| formula | symmetry | system | lab value | theory | remark | result |
|---|---|---|---|---|---|---|
| Ge2Se3 | R-3m | - | Ge2Se3 (amorphous): optical gap = 1.8 eV | r2SCAN+rVV10 | - | theoretical electronic band gap 0.0 eV |
| Pr3HfAs2F7 | P-3c1 | - | - | a learned potential, harmonic, on a structure that the potential relaxed and DFT didn't | - | lowest zone-center optical phonon frequency (MLIP, imaginary shown as negative) -19 1/cm; highest zone-centre mode wavenumber from an ML force field neglecting LO/TO splitting 454 1/cm; MLIP-predicted frequency of the softest cell-doubling mode (negative for an unstable mode) -16 1/cm; wavenumber of the largest imaginary mode from a machine-learned force field (written as negative, 0 if absent) -19 1/cm; upper limit of the phonon spectrum predicted by an ML potential 464 1/cm |
| orthorhombic Li$_3$Be$_3$As$_2$P | Cmcm | - | - | DFT-r2SCAN | - | mass density 2.79 g/cc; E$_{compound}$ − E$_{competing}$ phases 32 meV per atom; E$_{coh}$ 3.38 eV/atom |
| orthorhombic ScZr$_2$N$_3$ | Immm | - | - | phonons alone in r2SCAN, at 300 K | - | electron MFP at 300 K from r²SCAN 7.8 nm |
| orthorhombic LiCu$_2$Sn | Pmmn | - | - | DFT-r2SCAN | - | mass density 7.23 g/cc; E$_{compound}$ − E$_{competing}$ phases 54 meV per atom; E$_{coh}$ 3.30 eV/atom; density of states at the Fermi level 0.26 per eV per atom |
| trigonal Au$_2$In$_3$ | P-3m1 | - | - | isotropic Eliashberg theory in r2SCAN | - | T$_c$ (isotropic Migdal–Eliashberg) 1.6 K |
| orthorhombic Sc$_4$S$_3$ | Cmmm | - | - | DFT-r2SCAN | - | net magnetic moment μ 0.0 μB/atom |
| orthorhombic lutetium oxide | Immm | - | Lu2O3 (I213): volume = 13.94 Å³/atom (diffraction) | PBE0 | - | V/N 16 Å³/atom |
| tetragonal ScBeSi | I4$_1$md | - | - | DFT-r2SCAN | - | V/N 15 Å³/atom |
| tetragonal barium disilicide | I4$_1$/amd | spin-orbit: if heavy | - | anisotropic Eliashberg theory in r2SCAN | - | superconducting transition temperature from anisotropic Eliashberg theory in r2SCAN, including any correction for spin-orbit coupling 0.9 K |
| rhombohedral K$_2$NaNi$_3$H$_9$ | R-3m | - | - | DFT-r2SCAN | - | net magnetic moment μ 0.0 μB/atom |
| triclinic Pt$_{16}$Sn$_{16}$S$_{15}$ | P1 | - | - | DFT-r2SCAN | - | shear modulus 58 GPa; Young's modulus (Y) 150 GPa |
| trigonal MgPtTeO$_6$ | P321 | (01-11) surface | - | DFT-r2SCAN | may be polar | surface energy per unit area 1.5 J/m2 |
| monoclinic vanadium sesquioxide | C2/c | - | V2O3 (α-Al2O3 type (trigonal), R-3c): bulk modulus = 168.3 GPa (single crystal, 273 K, adiabatic, Hill average, ultrasonic pulse) | r2SCAN+U | - | bulk modulus B$_0$ 216 GPa |
| InGeS | R-3m | (0001) surface | - | r2SCAN+rVV10 | - | ionization energy 5.7 eV |
| UMn2 | Fd-3m | - | - | DFT-r2SCAN | - | enthalpy of formation 0.0 eV/atom |
| cation-ordered orthorhombic zinc titanium nitride | - | - | - | DFT-HSE06 | - | theoretical lowest direct bandgap 3.98 eV |
| trigonal Mg$_2$HfN$_2$ | P-3m1 | spin-orbit: if heavy | - | the bands' velocities (r2SCAN, with PBEsol's spin-orbit correction) | - | ħω_p (r2SCAN, incl. any SOC correction) 3.96 eV |
| rhombohedral InGeSe | R-3m | - | - | r2SCAN+rVV10 | - | enthalpy of formation -0.4 eV/atom |
| monoclinic BaMg$_2$Ga$_2$N$_4$ | Cm | - | - | DFT-HSE06 | - | theoretical electronic band gap 3.2 eV |
| monoclinic ordered Mg$_{0.25}$Cd$_{0.75}$SiP$_2$ | Cc | - | - | HSEsol | - | theoretical electronic band gap E$_g$ with SOC included 2.33 eV; mass density 3.61 g/cc; E$_{compound}$ − E$_{competing}$ phases 2 meV per atom |
| hexagonal FGaT | P6$_3$/mmc | - | - | DFT-r2SCAN | - | shear modulus 17 GPa; Young's modulus (Y) 44 GPa |
| rhombohedral CaTa$_2$N$_4$ | R-3m | - | - | rev-vdW-DF2 | - | mass density 7.72 g/cc; E$_{compound}$ − E$_{competing}$ phases 228 meV per atom |
| orthorhombic Ti$_2$PoO$_6$ | Pbcn | start: r²SCAN | - | GW (G0W0@r2SCAN) | - | theoretical electronic band gap 4.0 eV |